Calculations on wurtzite GaSb (relaxed from Cmc2_1) with RPBE yield a volume of 31.6 Å³/atom.

Calculations on Pb2CGe (P-6m2) with DFT-LDA yield a volume of 23.7 Å³/atom.

With DFT (PBEsol), we obtain for CdS (P3m1) (under biaxial strain of -3% in the (0001) plane) a volume of 24.0 Å³/atom. In the lab, unstrained CdS (F-43m) shows a volume of 24.81 Å³/atom (diffraction).

Calculations on InMgS2I (P2/m) with PET-MAD-S 1.6 (machine-learned potential) yield a volume of 26.9 Å³/atom.

Calculations on Ca2N (R-3m) with DFT (PBE) yield a volume of 24.1 Å³/atom. Measurements on it find a volume of 24.02 Å³/atom (298 K, diffraction).

Calculations on orthorhombic tridymite (SiO2) (C222_1) (under biaxial strain of +0.75% in the (001) plane) with rigid-ion Morse (force field) yield a volume of 15.4 Å³/atom. In the lab, unstrained SiO2 (C2221) shows a volume of 15.08 Å³/atom (diffraction).

With DFT (PBEsol), we obtain for ZnLi3 (Fm-3m) a volume of 16.1 Å³/atom.

With PBE+D4, we obtain for ordered Ga0.5Al0.5P0.25As0.75 (Cm) (under uniaxial strain of +1% in the [100] direction) a volume of 22.3 Å³/atom.